Calculated properties

In2GaP2As (space group Cm) was studied in r2SCAN+rVV10, where its calculated direct band gap equals 0.345 eV. Mo3Ni (space group Pm-3m) was studied in PET-OMat-S (machine-learned potential), where its incompressibility equals 219 GPa. Within GFN1-xTB (tight binding), GeSi7 (space group I-42m) (-0.5% biaxial strain in the (001) plane) is found to have a calculated E_g of 0.3 eV. MnP-type FeAs (space group Pnma) (at 10 GPa) was studied in GGA-PBE, where its net magnetic moment μ equals 0.0 μB/atom. WTiV2O8 (space group Pm) was studied in WC, where its ΔE_f equals -2.6 eV per atom. Within PBE+D3(BJ), MnBi2Te4 (space group R-3m) is found to have a lattice parameter a of 4.280 Å, a lattice parameter c of 40.34 Å, a mass density of 7.655 g/cm^3, a ⟨d_NN⟩ of 2.975 Å, a minimum first-shell distance around Te of 2.887 Å and a distance from Te to its farthest first-shell neighbor of 3.040 Å. Experiment gives it a = 4.331, c = 40.915 Å (powder X-ray diffraction refinement). rutile tin(IV) oxide (space group P4_2/mnm) (biaxially strained by +1.6% in the (001) plane) was studied in DFT-LDA, where its lowest Γ-point phonon frequency excluding acoustic modes (imaginary reported as negative) equals 110.3 cm^-1. BiIn2GaO6 (space group R3) was studied in MACE-MPA-0+D3(BJ) (machine-learned potential) (remark: without LO-TO splitting), where its maximum zone-center phonon frequency (no LO-TO splitting) equals 608 cm^-1.